Computed values

1. defect stannite ZnIn2Se4 (space group I-42m): PBE+D3(BJ) ΔE$_{f}$ -0.57 eV per atom
2. cubic Ag$_{4}$BrCl$_{3}$ (space group #221): LDA ΔE$_{f}$ -0.52 eV per atom
3. orthorhombic Ba$_{3}$Sr$_{2}$CdO$_{6}$ (space group #47): GGA-PBEsol (remark: doubtful) ΔE$_{f}$ -2.36 eV per atom
4. ZrNb3N4 (space group Pm-3m): SevenNet-0 (machine-learned potential) ΔE$_{f}$ -1.11 eV per atom
5. orthorhombic nickel germanide (space group #62): GGA-PBEsol ΔE$_{f}$ -0.38 eV per atom
6. corundum-type titanium(III) oxide: GGA-PBE (remark: doubtful: it includes the strain energy of another functional's geometry) ΔE$_{f}$ -2.90 eV per atom [expt.: formation enthalpy -1520.9 kJ/mol (β, 298 K)]
7. YTaO4 (space group P21): SevenNet-0 (machine-learned potential) ΔE$_{f}$ -3.21 eV per atom [expt.: YTaO4 (M' monoclinic, P2/c): formation enthalpy -2067 kJ/mol (powder, 298 K, oxide melt solution calorimetry with literature oxide enthalpies)]
8. orthorhombic FeCo$_{4}$ (space group #71): GGA-PBE ΔE$_{f}$ 0.02 eV per atom
9. monoclinic Y$_{2}$ScIn$_{3}$N$_{6}$ (space group #6): GGA-PBE ΔE$_{f}$ -0.70 eV per atom
10. monoclinic Sn$_{2}$Pb$_{5}$GeTe$_{2}$Se$_{6}$ (space group #8): rVV10 ΔE$_{f}$ -0.42 eV per atom
11. orthorhombic VTaNbC$_{3}$ (space group #44): PET-MAD-S 1.6 (machine-learned potential) ΔE$_{f}$ -0.66 eV per atom
12. monoclinic B$_{2}$NAs (space group #12): PET-MAD-S 1.6 (machine-learned potential) (remark: doubtful: it relaxed to a cell whose proportions differ from the given one's by over 8%) ΔE$_{f}$ -0.08 eV per atom
13. tetragonal SnPb$_{5}$O$_{8}$ (space group #94): GGA-PBEsol ΔE$_{f}$ -1.23 eV per atom
14. double perovskite barium zinc tungstate: WC ΔE$_{f}$ -2.52 eV per atom
15. monoclinic WReS$_{2}$Te$_{2}$ (space group #6): PET-OMAD-S (machine-learned potential) (remark: doubtful: it includes the strain energy of another functional's geometry) ΔE$_{f}$ -0.27 eV per atom
16. PdNi2 (space group P-3m1): revPBE (remark: doubtful: it includes the strain energy of another functional's geometry) ΔE$_{f}$ 0.06 eV per atom